Simulation summary

Hf substituting for Ti in a sheet of CdTiCl6 (1 in 4) was studied in DFT (PBE), where its IP equals 7.70 eV. The (11-20) face of rhombohedral ordered Ge0.25Si0.75 [No. 160] (hydrogen-terminated film, 5.8 Å thick) was studied in PW91, where its IP equals 4.85 eV. When WS2 (R3m) is measured, the ionisation energy is 5.74 eV (film, 1 layer). Within PBE0@PBE, a sheet of 3R-WS2 [R3m] (5 layers) (remark: doubtful) is found to have an IP of 5.70 eV. In experiments on CdTe (F-43m), the ionisation energy is 5.7 eV. Within DFT (PBEsol), the (10-10) face of cinnabar CdTe [No. 152] (13.1 Å thick film) is found to have an IP of 4.57 eV. Within r2SCAN+D3(BJ), the (100) surface of Ga5P2As3 [Imm2] (7.9 Å film) is found to have an IP of 5.39 eV. A (11-20)-oriented film of BeSiP2 (roughly 11 angstroms thick, using the ordered phase's crystallographic axes, outermost phosphorus atoms replaced by antimony) was studied in optB88-vdW, where its IP equals 5.16 eV. Within DFT (PBEsol), the (11-20) face of trigonal HgCdSTe [No. 156] (4.4 Å thick film) is found to have an IP of 5.55 eV. Within PBE+D3(BJ), an atomically thin sheet of monoclinic SnSSe [No. 8] (2-layer stack) (remark: doubtful) is found to have an IP of 5.92 eV.